Computed values

Fe3Au5 (P2/m) by PET-OMat-S (machine-learned potential) → bulk modulus 131 GPa
Sb2S3 (Pnma) by PBE+D3(BJ) → volumetric mass density 4.821 g/cm^3, mean nearest-neighbor separation 2.545 Å, lattice parameter along the a axis 11.16 Å, lattice parameter b 3.842 Å, c 10.91 Å, mean nearest-neighbour distance of S 2.549 Å; vs experiment: density 4.64 g/cm³ (black, 298 K), a = 11.32, b = 3.833, c = 11.233 Å (diffraction, on the paper's own axes)
HfTi2N3 (P2/m), neutral V_N defect (site 3 of 4), 24-site supercell by DFT (PBE) → mean outward NN displacement Δr around the defect 0.077 Å, max. displacement of host atoms 0.097 Å
WMoO6 (P4mm), neutral V_O defect (next to 1 W), 32-site supercell by AM05 → highest spin magnetic moment among all atomic sites 0.005 Bohr magnetons
Ga2AlPAs2 (I-4m2), (100) surface, 4.0 Å film by HSE06@PBE → conduction band minimum below the vacuum level 3.4 eV
Nb2CN (Imm2) by DFT (PBEsol) → ΔH_f -1.0 eV atom⁻¹
Th2Al, (101) thin film, around 9 angstroms thick, outermost aluminum swapped out for indium by DFT (r2SCAN) → density of states N(E) averaged over approximately E_F ± 0.2 eV 1.069 states/eV per atom
Si2GeSn(11-20) (R3m), film thickness: 8.2 Å, termination: H by DFT (r2SCAN) (remark: doubtful: it includes the strain energy of another functional's geometry) → E_surf with the bulk solid and H2 molecules as reference states 0.196 J m⁻²
T′-La2CuO4(100), 4.0-Å-thick slab by DFT (r2SCAN) → vacuum work function 4.4 eV
Ga3AlN4 (Pm), neutral V_N defect (site 3 of 4), 32-atom cell, μ_i = μ_i(pure element) by DFT (PBEsol) → energy of formation 4.4 eV
Sb2Ge2Se5 (P-3m1) by PET-MAD-S 1.6 (machine-learned potential) (remark: doubtful: it includes the strain energy of another functional's geometry) → ΔH_f -0.2 eV atom⁻¹
CuPt-ordered InGaSb2(11-20), 6.7-Å-thick slab by DFT (LDA) (remark: doubtful: it includes the strain energy of another functional's geometry) → γ_surf 0.6 J m⁻²
Mo2SSe3 (P3m1), neutral S-on-Mo antisite (next to 3 S and 3 Se), 24-atom cell, from the pure elements by PET-OMat-S+D3(BJ) (machine-learned potential) → energy of formation 5.3 eV
SnPbSTe(010) (Cm), 6.6-Å-thick slab by PET-MAD-S 1.6 (machine-learned potential) → γ_surf 0.4 J m⁻²
Sn3SSe5 (P31m), nanosheet, 1L nanosheet by r²SCAN+rVV10 → calculated bandgap 1.2 eV; vs experiment: bulk Sn3SSe5 (alloy, P-3m1): optical gap 1.41 eV (300 K, piezoreflectance)
Al3BN4 (P-43m) by DFT (PBEsol) → volume 9 A^3/atom
wurtzite ZnO(11-20), 8.2-Å-thick slab by DFT (PBE) → mean nearest-neighbor separation 1.947 Å, separation of the film's two opposite outermost atomic planes 6.591 Å, closest atom–atom distance 1.886 Å
SiSe2 (Ibam) by PBE+D3(BJ) → lattice parameter along the a axis 5.856 Å, lattice parameter b 9.465 Å, c 5.838 Å; vs experiment: a = 6.003 Å (quoted from Pearson's Handbook, on the paper's own axes)
Mg2GeSiN4 (P21), O_N defect (site 4 of 4), 1 out of 16 by DFT (PBEsol) → lattice parameter along the a axis 5.413 Å, lattice parameter b 5.104 Å, c 6.559 Å, average distance from the impurity site to the 4 nearest atoms 2.004 Å, ΔV/V (per-atom volumes) 1.192 %
In2SeS (Pm), nanosheet, 1L nanosheet by PBE+D3 (remark: doubtful) → hole effective mass m_h* harmonically averaged over directions 4.159 m_e
ZrO2, (100) thin film, around 9 angstroms thick, outermost zirconium swapped out for hafnium by DFT (PBEsol) → conduction band minimum below the vacuum level 2.0 eV
InGa2Bi3(100) (I-4m2), 4.6-Å-thick slab by DFT (PBE) → mean nearest-neighbor separation 2.790 Å, separation of the film's two opposite outermost atomic planes 3.188 Å, closest atom–atom distance 2.753 Å
NbO2 (I41/a), neutral O interstitial, 24-atom cell, Nb-rich by r²SCAN+rVV10 (remark: doubtful: it includes the strain energy of another functional's geometry) → energy of formation 2.4 eV
HfPtSi2(010) (Pmn21), 11.4-Å-thick slab by DFT (r2SCAN) → density of states N(E) averaged over approximately E_F ± 0.2 eV 0.318 states/eV per atom